DFT results

Within PBEsol, hexagonal HfRuP is found to have a heat of formation of -1.1 eV atom⁻¹.
Within r²SCAN, KCoIr2Te8 in P-1 is found to have a heat of formation of -0.4 eV atom⁻¹.
As measured, Sc2Co (I4/mcm) has a formation enthalpy of -80.09 kJ/mol (powder, direct synthesis calorimetry). Sc2Co in I4/mcm was studied in r²SCAN, where its heat of formation equals -0.1 eV atom⁻¹.
MgNiO3 in R-3 was studied in r²SCAN, where its heat of formation equals -1.7 eV atom⁻¹.
Within r²SCAN+U, SrNi6Al6TiO18 in R-3 is found to have a heat of formation of -2.5 eV atom⁻¹.
Within PBEsol, Ni4Be4P in R3m is found to have a heat of formation of -0.5 eV atom⁻¹.
Within r²SCAN, LaNb3O8 in Pmma is found to have a heat of formation of -3.0 eV atom⁻¹.
Within HSE06+D3, ZnIn2SiSb4 in I-42m is found to have a heat of formation of 0.0 eV atom⁻¹.
Hf2CH2 in P-3m1 was studied in r²SCAN, where its heat of formation equals -0.9 eV atom⁻¹.
Within r²SCAN, CuMg2AlSe4 in I-42m is found to have a heat of formation of -1.1 eV atom⁻¹.
In experiments on Te (amorphous), the formation enthalpy is 2.7 kcal/mol, or 0.117 eV/atom (298 K, relative to crystalline Te). Within r²SCAN+rVV10, tellurium in Pm-3m is found to have a heat of formation of 0.1 eV atom⁻¹.
Within r²SCAN, LiBePS4 in I-4 is found to have a heat of formation of -0.8 eV atom⁻¹.
Within r²SCAN, V3CrCoB4 in Cm is found to have a heat of formation of -0.7 eV atom⁻¹.
CsSr10SnSb9 in Iba2 was studied in r²SCAN+rVV10, where its heat of formation equals -1.1 eV atom⁻¹.
Within HSEsol, MgGa2SiAs4 in I-42m is found to have a heat of formation of -0.4 eV atom⁻¹.
Within r²SCAN+rVV10, InSnSbS5 in Pnma (non-spin-polarized) is found to have a heat of formation of -0.5 eV atom⁻¹.
Within r²SCAN, Ni7Pt in Fm-3m is found to have a heat of formation of 0.0 eV atom⁻¹.
BiInS2 in I-42d was studied in r²SCAN+rVV10, where its heat of formation equals -0.4 eV atom⁻¹.
Cs4KBaNi6O12 in P-1 was studied in r²SCAN+U, where its heat of formation equals -1.4 eV atom⁻¹.
KNbS2 in P6_3/mmc was studied in r²SCAN+rVV10, where its heat of formation equals -1.4 eV atom⁻¹.
Ag5NiCo3MnO10 in C2 was studied in r²SCAN+U, where its heat of formation equals -1.0 eV atom⁻¹.
Li8Mn8Ga9SbTe24 in I-4m2 was studied in HSE06, where its heat of formation equals -0.7 eV atom⁻¹.
Cd2AsBr in I-42d was studied in HSE06+D3, where its heat of formation equals -0.4 eV atom⁻¹.
WRe8Ir in Amm2 was studied in r²SCAN, where its heat of formation equals 0.0 eV atom⁻¹.